* T′-CuLa$_2$O$_4$, pressurized to 2 GPa: PBE lattice constant a 4.003 Å, lattice constant c 12.59 Å, density 6.670 g/cm³, mean distance to the nearest neighbour 2.214 Å [expt.: CuLa2O4 (Cmce) at ambient pressure: density = 7.03 g/cm³ (single crystal, annealed in N2); CuLa2O4 (tetragonal, I4/mmm) at ambient pressure: a = 3.81, c = 13.18 Å]
* Mo$_2$TlGdO$_8$ (No. 126): PBE+U lattice constant a 6.348 Å, lattice constant c 9.536 Å
* Cr2HF (P-4m2), at 3 GPa: PBE (remark: not the ground state) lattice constant a 2.701 Å, lattice constant c 5.333 Å, density 5.294 g/cm³, mean distance to the nearest neighbour 1.796 Å, shortest distance from Cr to its first shell of neighbours 1.679 Å, longest distance from Cr to its first shell of neighbours 1.679 Å
* Hf$_5$S$_6$Se$_2$Te$_2$ (No. 8), +1% [100] uniaxial strain: PBE+D3(BJ) lattice constant a 22.10 Å, lattice constant b 3.666 Å, lattice constant c 9.160 Å, density 6.898 g/cm³, mean distance to the nearest neighbour 2.585 Å, shortest distance from Hf to its first shell of neighbours 2.507 Å
* MnFePd3Ni3 (P-4m2), +1% biaxial strain in the (001) plane: PBEsol lattice constant a 3.716 Å, lattice constant c 7.319 Å, density 9.961 g/cm³, mean distance to the nearest neighbour 2.552 Å, shortest distance from Pd to its first shell of neighbours 2.540 Å, longest distance from Pd to its first shell of neighbours 2.697 Å
* Ge13Si3 (Cm): PBEsol lattice constant a 13.10 Å, lattice constant b 7.937 Å, lattice constant c 9.494 Å, density 4.779 g/cm³, mean distance to the nearest neighbour 2.421 Å, β of the conventional cell 133.6 °
* NbSi$_7$C$_8$ (No. 156): LDA lattice constant a 3.086 Å, lattice constant c 20.58 Å, density 3.772 g/cm³, mean distance to the nearest neighbour 1.891 Å
* TiEuO$_3$ (No. 140), ε$_{biax}$ = +2.4% in the (001) plane: LDA lattice constant a 5.497 Å, lattice constant c 7.657 Å, density 7.114 g/cm³, mean distance to the nearest neighbour 2.054 Å, shortest distance from O to its first shell of neighbours 1.914 Å, longest distance from O to its first shell of neighbours 1.975 Å [expt.: unstrained TiEuO3 (perovskite type, Pm-3m): density = 6.952 g/cm³ (X-ray cell volume); unstrained TiEuO3 (tetragonal perovskite, I4/mcm): a = 5.519, c = 7.816 Å (100 K, high-resolution powder x-ray diffraction)]
* InGaAlAs3 (P3m1): PBE lattice constant a 4.161 Å, lattice constant c 10.23 Å, density 4.721 g/cm³, mean distance to the nearest neighbour 2.514 Å
* SnGeN2 (Ima2), -1.5% biaxial strain in the (010) plane: PBE lattice constant a 5.622 Å, lattice constant b 7.883 Å, lattice constant c 5.077 Å, density 6.475 g/cm³, mean distance to the nearest neighbour 1.962 Å, shortest distance from N to its first shell of neighbours 1.836 Å
* Fe$_4$NbSc (No. 187), pressurized to 2.5 GPa: PBE lattice constant a 4.849 Å, lattice constant c 7.886 Å, density 7.472 g/cm³, mean distance to the nearest neighbour 2.543 Å, shortest distance from Fe to its first shell of neighbours 2.391 Å, longest distance from Fe to its first shell of neighbours 2.457 Å
* Al$_3$Gd$_3$B$_2$Si (No. 194): PBE+U lattice constant a 3.949 Å, lattice constant c 24.77 Å
* Nb$_3$TaAs$_2$P$_2$ (No. 8), +1.6% [100] uniaxial strain: PBE lattice constant a 12.28 Å, lattice constant b 3.368 Å, lattice constant c 6.835 Å, density 8.236 g/cm³, mean distance to the nearest neighbour 2.567 Å, shortest distance from Nb to its first shell of neighbours 2.545 Å
* SnSiO$_4$ (No. 65), +1% [001] uniaxial strain: PBE lattice constant a 6.300 Å, lattice constant b 6.494 Å, lattice constant c 3.009 Å, density 5.687 g/cm³, mean distance to the nearest neighbour 1.855 Å, shortest distance from O to its first shell of neighbours 1.768 Å
* W2Mo2Se3Te5 (Pm), +0.75% biaxial strain in the (001) plane: r²SCAN+D3(BJ) lattice constant a 6.187 Å, lattice constant b 3.446 Å, lattice constant c 13.63 Å, density 8.200 g/cm³, mean distance to the nearest neighbour 2.651 Å, shortest distance from Mo to its first shell of neighbours 2.529 Å
* Zn2HfSnN4 (Pc), uniaxial strain ∥ [010]: +0.75%: PBE lattice constant a 5.482 Å, lattice constant b 6.841 Å, lattice constant c 5.918 Å, density 7.243 g/cm³, mean distance to the nearest neighbour 2.072 Å, shortest distance from N to its first shell of neighbours 2.060 Å
* NbTiPb$_2$O$_6$ (No. 123): PBEsol lattice constant a 3.982 Å, lattice constant c 7.960 Å, density 8.569 g/cm³, mean distance to the nearest neighbour 2.131 Å, shortest distance from Nb to its first shell of neighbours 1.991 Å, longest distance from Nb to its first shell of neighbours 2.004 Å
* CdAs$_2$O$_6$ (No. 162): PBEsol lattice constant a 4.880 Å, lattice constant c 4.889 Å, density 5.900 g/cm³, mean distance to the nearest neighbour 1.902 Å, shortest distance from O to its first shell of neighbours 1.851 Å, longest distance from O to its first shell of neighbours 1.851 Å [expt.: a = 4.83, c = 4.87 Å (PbSb2O6 type)]
* Cr$_2$YCaO$_6$ (No. 31): PBE+U lattice constant a 7.597 Å, lattice constant b 5.530 Å, lattice constant c 5.307 Å
* WS$_3$ (No. 191), pressurized to 6 GPa: PBEsol lattice constant a 8.800 Å, lattice constant c 4.547 Å, density 4.574 g/cm³, mean distance to the nearest neighbour 2.282 Å, shortest distance from S to its first shell of neighbours 2.273 Å, longest distance from S to its first shell of neighbours 2.291 Å
* Sn$_2$S$_3$Se (No. 44): r2SCAN lattice constant a 7.425 Å, lattice constant b 7.526 Å, lattice constant c 10.54 Å, density 4.651 g/cm³, mean distance to the nearest neighbour 2.600 Å, shortest distance from Sn to its first shell of neighbours 2.576 Å
* TaNb2WCo8 (R3m), spins ferromagnetic: PBE lattice constant a 4.733 Å, lattice constant c 23.21 Å, density 11.30 g/cm³, mean distance to the nearest neighbour 2.485 Å
* Al$_3$Ga$_2$As$_5$ (No. 119), ε$_{biax}$ = -1.6% in the (001) plane: PBE lattice constant a 3.998 Å, lattice constant c 29.04 Å, density 4.257 g/cm³, mean distance to the nearest neighbour 2.469 Å, shortest distance from Ga to its first shell of neighbours 2.475 Å, longest distance from Ga to its first shell of neighbours 2.475 Å
* Al$_4$AuPd (No. 166), pressurized to 5 GPa: PBE lattice constant a 4.176 Å, lattice constant c 20.60 Å, density 6.587 g/cm³, mean distance to the nearest neighbour 2.531 Å, shortest distance from Al to its first shell of neighbours 2.506 Å, longest distance from Al to its first shell of neighbours 2.949 Å